| formula | space group | case | functional | remark | result | measured |
|---|---|---|---|---|---|---|
| rocksalt tantalum(IV) carbide | - | - | PBE | - | volume 11 Å^3/atom | volume = 11.04 Å³/atom (diffraction) |
| GaAlAs2 | P3m1 | - | PBE0 | - | computed min. direct gap 2.198 eV | - |
| face-centered cubic elemental potassium | - | - | PBEsol | - | stiffness matrix element C44 2.78 GPa; Poisson's ratio (Voigt–Reuss–Hill average) 0.344 | K (phase not stated): Poisson's ratio = 0.35 (83 K) |
| beta-sodium azide | - | at 2.5 GPa | r²SCAN | - | effective mass of electrons 1.41 mₑ | - |
| Mo2AsP | P-6m2 | - | r²SCAN | without LO-TO splitting | highest-frequency Γ mode without LO–TO splitting 415 cm^-1 | - |
| cubic dirubidium selenide | - | - | PBEsol | doubtful | m_h* (harmonic average over directions) 2.359 mₑ | - |
| GeSi3 | P-4m2 | - | PBEsol | - | bulk modulus B_0 88 GPa | - |
| InTe | Fm-3m | - | PBEsol | - | electron-phonon coupling constant λ 0.632; electronic mean free path at T = 300 K 6.641 nm | electron–phonon coupling constant = 0.63 (cubic rocksalt, by McMillan's formula, specific heat with McMillan formula) |
| antifluorite disodium telluride | - | at 6 GPa | PBEsol | - | unit-cell edge length a 6.797 Å; ρ 3.672 g/cm³; mean nearest-neighbour (NN) spacing 2.943 Å; shortest Te–X distance (X in the first shell) 2.943 Å; first-shell Te bond distance (max.) 2.943 Å; (V − V_0)/V_0 -17.76 % | Na2Te (Fm-3m) at ambient pressure: density = 2.9 g/cm³; Na2Te (fluorite, Fm-3m) at ambient pressure: a = 7.31 Å (X-ray diffraction) |
| B2 MgAg | - | at 10 GPa | EAM (force field) | - | volume 18 Å^3/atom | MgAg (Pm-3m) at ambient pressure: volume = 16.85 Å³/atom (diffraction) |
| zincblende zinc monosulfide | F4̄3m | -1% biaxial strain in the (001) plane | PBEsol | - | volume 19 Å^3/atom | unstrained ZnS (F-43m): volume = 20.51 Å³/atom (diffraction) |
| cubic Be₂C (diberyllium carbide) | Fm3̄m | +1.6% uniaxial strain along [111], other dimensions held | PBEsol | - | energy difference ΔE with respect to the unstrained lattice 2.055 meV/atom; uniaxial normal stress (compression negative) 7.306 GPa | - |
| NaCl-type lanthanum monosulphide | - | -1% biaxial strain in the (001) plane | r²SCAN | - | ab-plane electron-phonon resistivity at 300 K 16.52 μΩ cm; c-axis ρ_e-ph at 300 K 18.03 μΩ cm; electron-phonon coupling constant λ 0.427; electronic mean free path at T = 300 K 6.908 nm | unstrained LaS (Fm-3m): resistivity = 25 μΩ cm (295 K); unstrained LaS (NaCl type, Fm-3m): resistivity = 30 μΩ cm |
| tetragonal GaBAs₂ | P4̄m2 | -3.6% uniaxial strain along [110] | PET-MAD-S 1.6 (machine-learned potential) | - | energy difference ΔE with respect to the unstrained lattice 9.240 meV/atom; uniaxial normal stress (compression negative) -4.387 GPa | - |
| AlB2-type YB2 | P6/mmm | +1.5% biaxial strain in the (10-10) plane | r²SCAN | doubtful; without LO-TO splitting | highest-frequency Γ mode without LO–TO splitting 618 cm^-1 | - |
| TiPdSn | F-43m | on the lattice of HfPdSn | LDA | - | m_h* (harmonic average over directions) 0.938 mₑ | - |
| delafossite AgInO2 | R-3m | +1% biaxial strain in the (0001) plane | PBE | - | volume 16 Å^3/atom | unstrained AgInO2 (R-3m): volume = 14.63 Å³/atom (diffraction) |
| trigonal HfSiC₂ | P3m1 | +1% uniaxial strain along [1-100] | HSE06@PBE | - | computed E_g 2.0 eV | - |
| hexagonal CaScSiH | P6̄m2 | - | PET-MAD-S 1.6 (machine-learned potential) | - | lowest zone-center optical phonon frequency (negative if imaginary) 151.6 cm^-1 | - |
| hexagonal CaGa₂ | P6₃/mmc | - | r2SCAN+SOC | - | density of states within about 0.4 eV of the Fermi energy 0.117 states/eV per atom | - |
| ringwoodite (dimagnesium silicate) | - | - | LDA+U | doubtful | m_h* (harmonic average over directions) 2.447 mₑ | - |
| tetragonal Ag₂BrCl | P4/mmm | - | PBE | - | volume 23 Å^3/atom | - |
| cubic Mg₃NF₃ | Pm3̄m | - | PET-OMAD-S (machine-learned potential) | - | lowest zone-center optical phonon frequency (negative if imaginary) 189.2 cm^-1; direction-averaged lattice contribution to the thermal conductivity at 300 K 18.86 W m⁻¹ K⁻¹; mean κ_lat of the monoisotopic crystal at T = 300 K 19.38 W m⁻¹ K⁻¹ | - |
| fluorite-type PtGa₂ | - | on the lattice of AuGa2 | r²SCAN | - | density of states within about 0.2 eV of the Fermi energy 0.413 states/eV per atom; mean Fermi velocity ⟨v_F⟩ 9.967 10⁵ m/s | - |
| cubic SrF2 | Fm-3m | - | PBEsol | - | effective mass of electrons 0.51 mₑ | - |
| Ti2HfCN2 | I4mm | - | SevenNet-l3i5 (machine-learned potential) | - | lowest zone-center optical phonon frequency (negative if imaginary) 138.5 cm^-1 | - |
| 1T-stannic sulfide | - | -1% biaxial strain in the (0001) plane | PBE0@PBE | - | computed min. direct gap 3.402 eV | unstrained SnS2 (CdI2 type, P-3m1): smallest direct gap = 2.88 eV (single crystal, forbidden direct transitions, optical absorption) |
| hexagonal GeSiC₂ | P6̄m2 | -3% uniaxial strain along [1-100] | PBE+D3(BJ) | doubtful | c-axis length 6.660 Å | - |
| 3C-carborundum | F4̄3m | at 6 GPa | GW (G₀W₀@PBE) | - | computed E_g 2.1 eV | SiC (3C, F-43m) at ambient pressure: band gap = 2.4 eV (300 K) |
| hexagonal Ti (titanium) | P6/mmm | - | optB88-vdW | - | density of states within about 0.2 eV of the Fermi energy 1.029 states/eV per atom; mean Fermi velocity ⟨v_F⟩ 2.230 10⁵ m/s; intraband plasma frequency ω_p (isotropic average) 3.206 eV; basal-plane Drude plasma energy ħω_p 3.187 eV; bare c-axis plasma frequency ω_p,c 3.245 eV; direction-averaged resistivity scaling figure of merit (ρ_0λ) 13.65 10⁻¹⁶ Ω m² | Ti (P63/mmc): plasma energy = 2.52 eV (Drude fit by eye to infrared optical constants) |
| rocksalt calcium monotelluride | - | at 8 GPa | PBEsol | - | direction-averaged lattice contribution to the thermal conductivity at 300 K 42.61 W m⁻¹ K⁻¹; mean κ_lat of the monoisotopic crystal at T = 300 K 48.15 W m⁻¹ K⁻¹ | - |
| La2Se2S | P-3m1 | - | r²SCAN | - | enthalpy of formation -2.3 eV/atom | - |